1. Y₃Rh₃Ga₈ (Immm, #71): DFT-r2SCAN frequency of the highest optical mode at q = 0 neglecting LO–TO splitting 241 1/cm, wavenumber of the softest optical phonon 76 1/cm, frequency of Y vibrating in phase with its periodic images 133.9 1/cm
2. Sr₃Pt₄Cd₇ (Immm, #71): DFT-r2SCAN frequency of the highest optical mode at q = 0 neglecting LO–TO splitting 153 1/cm, wavenumber of the softest optical phonon 40 1/cm, frequency of Sr vibrating in phase with its periodic images 110.7 1/cm
3. Tl3Mn2F7 (I4/mmm): DFT-r2SCAN frequency of the highest optical mode at q = 0 neglecting LO–TO splitting 384 1/cm, ratio of strongest-line to total infrared intensity (I_max/I_tot) 23 %, IR intensity of the strongest mode 763 km/mol per formula unit, volume-normalized sum of all IR mode intensities 16.37 km/mol per Å³
4. YNi4P2 (P42/mnm): DFT-r2SCAN frequency of the highest optical mode at q = 0 neglecting LO–TO splitting 363 1/cm, wavenumber of the softest optical phonon 115 1/cm, frequency of Y vibrating in phase with its periodic images 174.8 1/cm
5. Bi2MoO6 (Cmce): DFT-r2SCAN frequency of the highest optical mode at q = 0 neglecting LO–TO splitting 921 1/cm [expt.: Bi2MoO6 (gamma, Pca21): highest zone-centre phonon 853 cm⁻¹ (powder, Raman)]
6. TiMoC₂ (P6₃/mmc, #194): DFT-r2SCAN frequency of the highest optical mode at q = 0 neglecting LO–TO splitting 751 1/cm, wavenumber of the softest optical phonon 146 1/cm, root mean square phonon frequency ω_rms 472 1/cm
7. La₂MgZrO₆ (P2₁/c, #14): r2SCAN+rVV10 frequency of the highest optical mode at q = 0 neglecting LO–TO splitting 687 1/cm, dS/dΩ of the strongest Raman line within 700–1400 cm⁻¹ 0.0 10⁻⁹ per cm and steradian, differential Raman cross-section per unit volume summed over all non-LO lines between 700 and 1400 cm⁻¹ 0.0 10⁻⁹ per cm and steradian
8. tetragonal hafnium(IV) oxide: DFT-r2SCAN frequency of the highest optical mode at q = 0 neglecting LO–TO splitting 676 1/cm, Raman shift of the strongest line from 120 to 400 cm⁻¹ 313 1/cm, dS/dΩ of the strongest Raman line within 120–400 cm⁻¹ 222.0 10⁻⁹ per cm and steradian, integrated intensity of the strongest Raman peak between 120 and 400 cm⁻¹ relative to the whole spectrum 55 %, differential Raman cross-section per unit volume summed over all non-LO lines between 120 and 400 cm⁻¹ 259.5 10⁻⁹ per cm and steradian [expt.: HfO2 (P21/c): highest zone-centre phonon 773 cm⁻¹ (Raman scattering)]
9. CuV₂(PO₄)₃ (R3̄c, #167): r2SCAN+U frequency of the highest optical mode at q = 0 neglecting LO–TO splitting 1180 1/cm, ratio of strongest-line to total infrared intensity (I_max/I_tot) 29 %, IR intensity of the strongest mode 10534 km/mol per formula unit, volume-normalized sum of all IR mode intensities 166.92 km/mol per Å³, frequency ω of the phonon with the highest infrared intensity 971 1/cm
10. Hf₂TaVN₂ (P4mm, #99): DFT-r2SCAN frequency of the highest optical mode at q = 0 neglecting LO–TO splitting 543 1/cm, wavenumber of the softest optical phonon 121 1/cm, root mean square phonon frequency ω_rms 314 1/cm
11. ScAu4In (F-43m): DFT-r2SCAN frequency of the highest optical mode at q = 0 neglecting LO–TO splitting 230 1/cm, wavenumber of the softest optical phonon -57 1/cm
12. Fe₅SiO₈ (P2₁/c, #14): r2SCAN+U frequency of the highest optical mode at q = 0 neglecting LO–TO splitting 879 1/cm, ratio of strongest-line to total infrared intensity (I_max/I_tot) 8 %, IR intensity of the strongest mode 909 km/mol per formula unit, volume-normalized sum of all IR mode intensities 72.39 km/mol per Å³
13. perovskite gadolinium scandium oxide: DFT-r2SCAN frequency of the highest optical mode at q = 0 neglecting LO–TO splitting 663 1/cm, ratio of strongest-line to total infrared intensity (I_max/I_tot) 13 %, IR intensity of the strongest mode 687 km/mol per formula unit, volume-normalized sum of all IR mode intensities 84.47 km/mol per Å³ [expt.: highest zone-centre phonon 669 cm⁻¹ (single crystal, polarized Raman scattering at room temperature)]
14. CaCu₂Si₂ (I4/mmm, #139): DFT-r2SCAN frequency of the highest optical mode at q = 0 neglecting LO–TO splitting 405 1/cm, wavenumber of the softest optical phonon 110 1/cm, frequency of Ca vibrating in phase with its periodic images 190 1/cm
15. AgCrF₆ (P1̄, #2): DFT-r2SCAN frequency of the highest optical mode at q = 0 neglecting LO–TO splitting 640 1/cm, ratio of strongest-line to total infrared intensity (I_max/I_tot) 34 %, IR intensity of the strongest mode 1002 km/mol per formula unit, volume-normalized sum of all IR mode intensities 28.61 km/mol per Å³, frequency ω of the phonon with the highest infrared intensity 553 1/cm
16. Ca₂ZnGa₇ (C2, #5): DFT-r2SCAN frequency of the highest optical mode at q = 0 neglecting LO–TO splitting 247 1/cm, wavenumber of the softest optical phonon 36 1/cm, frequency of Ca vibrating in phase with its periodic images 133.8 1/cm
17. Sc₂AlB₆ (Pbam, #55): DFT-r2SCAN frequency of the highest optical mode at q = 0 neglecting LO–TO splitting 967 1/cm, wavenumber of the softest optical phonon 163 1/cm, root mean square phonon frequency ω_rms 553 1/cm
18. NaAg₄Ga₂ (P4₂/mnm, #136): DFT-r2SCAN frequency of the highest optical mode at q = 0 neglecting LO–TO splitting 188 1/cm, wavenumber of the softest optical phonon 54 1/cm, frequency of Na vibrating in phase with its periodic images 129.5 1/cm
19. aluminum orthoarsenate (I4̄, #82): DFT-r2SCAN frequency of the highest optical mode at q = 0 neglecting LO–TO splitting 978 1/cm, Raman shift of the strongest line from 120 to 400 cm⁻¹ 360 1/cm, dS/dΩ of the strongest Raman line within 120–400 cm⁻¹ 102.9 10⁻⁹ per cm and steradian, integrated intensity of the strongest Raman peak between 120 and 400 cm⁻¹ relative to the whole spectrum 50 %, differential Raman cross-section per unit volume summed over all non-LO lines between 120 and 400 cm⁻¹ 142.5 10⁻⁹ per cm and steradian
20. CaPtSi₃ (I4mm, #107): DFT-r2SCAN frequency of the highest optical mode at q = 0 neglecting LO–TO splitting 396 1/cm, wavenumber of the softest optical phonon 127 1/cm, frequency of Ca vibrating in phase with its periodic images 163.1 1/cm
21. CaNb₂O₄ (Pbcm, #57): DFT-r2SCAN frequency of the highest optical mode at q = 0 neglecting LO–TO splitting 708 1/cm, Raman shift of the strongest line from 700 to 1400 cm⁻¹ 708 1/cm, dS/dΩ of the strongest Raman line within 700–1400 cm⁻¹ 0.295 10⁻⁹ per cm and steradian, integrated intensity of the strongest Raman peak between 700 and 1400 cm⁻¹ relative to the whole spectrum 0.00 %, differential Raman cross-section per unit volume summed over all non-LO lines between 700 and 1400 cm⁻¹ 0.3 10⁻⁹ per cm and steradian
22. BaAg₃In₃ (Pmmn, #59): r2SCAN+rVV10 frequency of the highest optical mode at q = 0 neglecting LO–TO splitting 155 1/cm, wavenumber of the softest optical phonon 32 1/cm, frequency of Ba vibrating in phase with its periodic images 84.8 1/cm
23. Y₂Pt₃Ge₅ (Cmc2₁, #36): DFT-r2SCAN frequency of the highest optical mode at q = 0 neglecting LO–TO splitting 243 1/cm, wavenumber of the softest optical phonon 52 1/cm, frequency of Y vibrating in phase with its periodic images 144.4 1/cm
24. BaC4O4 (I4/mcm): DFT-r2SCAN frequency of the highest optical mode at q = 0 neglecting LO–TO splitting 1820 1/cm, dS/dΩ of the strongest Raman line within 120–400 cm⁻¹ 314.6 10⁻⁹ per cm and steradian, integrated intensity of the strongest Raman peak between 120 and 400 cm⁻¹ relative to the whole spectrum 30 %, differential Raman cross-section per unit volume summed over all non-LO lines between 120 and 400 cm⁻¹ 720.9 10⁻⁹ per cm and steradian